DFT results

Ti₂WAl [No. 123]
functional: r²SCAN
bulk modulus K: 153 GPa

antifluorite Li₂O, +6.75% [001]/[110] shear strain
functional: r²SCAN
lowest ω_opt(Γ) (< 0 if imaginary): 402.4 cm^-1
mean electronic dielectric constant ε∞: 2.740
orientationally averaged refractive index in the long-wavelength limit: 1.655
experimental value: unstrained Li2O (Fm-3m): electronic permittivity = 2.68 (infrared reflectivity), refractive index = 1.644 (at 589 nm, handbook value)

Ti₃S [No. 167]
functional: GGA-PBEsol
elastic constant C33: 162.6 GPa
elastic constant C44: 17.84 GPa
Poisson's ratio (Hill): 0.388
longitudinal wave velocity of the polycrystalline aggregate: 6.176 km s⁻¹
vt (polycrystal): 2.642 km s⁻¹
Debye temperature from elastic constants: 348.7 K

Cu₂CdGeS₂Se₂ [No. 42], -2.4% biaxial strain parallel to (001)
functional: LDA
cell volume per atom: 20 Å^3/atom

MgAlGaSnAs₄ [No. 82]
functional: GGA-PBEsol
lowest ω_opt(Γ) (< 0 if imaginary): 65.99 cm^-1

Mg₆S₂Te₃Se [No. 8]
functional: LDA
remark: doubtful: it includes the strain energy of another functional's geometry
ΔHf: -1.0 eV/atom

Rb2Ca2H4ClF [I4/mmm]
functional: r²SCAN
electron effective mass: 0.54 m_0

ZrRhPdPt [No. 47]
functional: r²SCAN
average DOS within approximately ±0.2 eV of the Fermi level: 0.742 states/eV per atom
mean Fermi speed: 3.447 10⁵ m/s